At the r²SCAN-L level, ScZn$_{3}$ (Pm-3m) shows an electronic density of states near the Fermi level (within about 0.2 eV) of 0.804 states/eV per atom and an average v$_{F}$ of 4.931 10⁵ m/s.

According to WC, La$_{2}$Fe$_{2}$O$_{3}$S$_{2}$ (I4/mmm) has an electronic density of states near the Fermi level (within about 0.2 eV) of 0.377 states/eV per atom, a spin polarization ratio near the Fermi energy of -71.61 % and a maximum site-projected spin moment of 3.453 μ_B. In the lab, it shows an ordered moment of 3.3 μB (anti-Sr2MnO2Mn2Sb2 type, tetragonal, for Fe, 1.8 K, neutron powder diffraction).

According to LDA, MoRhCu$_{2}$ (P4/mmm) has an electronic density of states near the Fermi level (within about 0.2 eV) of 1.216 states/eV per atom and an average v$_{F}$ of 2.936 10⁵ m/s.

According to WC, Rb$_{3}$Sc$_{2}$AlSb$_{3}$H$_{3}$ (R3) (remark: doubtful) has a reciprocal of the direction-averaged inverse hole effective mass of 2.348 m_0.

At the r²SCAN+D3(BJ) level, SrMgC2O6 (R-3) (+2% biaxial strain in the (0001) plane) (remark: without LO-TO splitting) shows an ω$_{max}$(Γ) of 1444 cm^-1.

At the r²SCAN level, SnPb2SSe2 (P-3m1) shows an average volume per atom of 27.8 Å^3/atom.

According to PBEsol, ScInS$_{3}$ (P2$_{1}$/m) (remark: doubtful: it relaxed to a cell whose proportions differ from the given one's by over 8%) has an E$_{f}$ of -1.25 eV atom⁻¹.

At the optPBE-vdW level, KLiSe (P-6m2) shows an elastic tensor component C$_{33}$ of 40.57 GPa, an elastic tensor component C$_{44}$ of 10.98 GPa, a Poisson's ratio (Voigt–Reuss–Hill average) of 0.226, a longitudinal sound speed in the polycrystalline material of 4.132 km s⁻¹, a polycrystalline shear wave velocity of 2.459 km s⁻¹ and a θ$_{D}$ from elastic constants of 272.1 K.

At the HSE06 level, LaAuGa$_{2}$ (R-3m) (-3% equibiaxial strain in (0001)) shows an average volume per atom of 21.6 Å^3/atom.

According to r²SCAN, MoVSi$_{2}$ (P2/m) has an electronic density of states near the Fermi level (within about 0.2 eV) of 0.650 states/eV per atom and an average v$_{F}$ of 5.465 10⁵ m/s.

According to MGGAC, Zn3SnTe4 (I-42m) has an electron band mass of 0.23 m_0.

According to LAK, Ca2MgN6C6O6 (R-3) (remark: doubtful: it includes the strain energy of another functional's geometry) has an E$_{f}$ of -1.35 eV atom⁻¹.

At the HISS+SOC level, Nb2CoAl8 (P4/mmm) shows an electronic density of states near the Fermi level (within about 0.4 eV) of 0.369 states/eV per atom.

At the HSE06 level, Pd$_{2}$AuAl (P4/mmm) shows an electronic density of states near the Fermi level (within about 0.2 eV) of 0.247 states/eV per atom and an average v$_{F}$ of 10.52 10⁵ m/s.

According to MACE-MPA-0 (machine-learned potential), YRu$_{2}$SiP (I4mm) has an elastic tensor component C$_{44}$ of 64.97 GPa, a Poisson's ratio (Voigt–Reuss–Hill average) of 0.266, a longitudinal sound speed in the polycrystalline material of 5.838 km s⁻¹, a polycrystalline shear wave velocity of 3.294 km s⁻¹ and a θ$_{D}$ from elastic constants of 429.6 K.

At the PBEsol level, Cu$_{2}$Al$_{2}$S$_{2}$TeSe (P1) shows a calculated electronic band gap of 1.09 eV.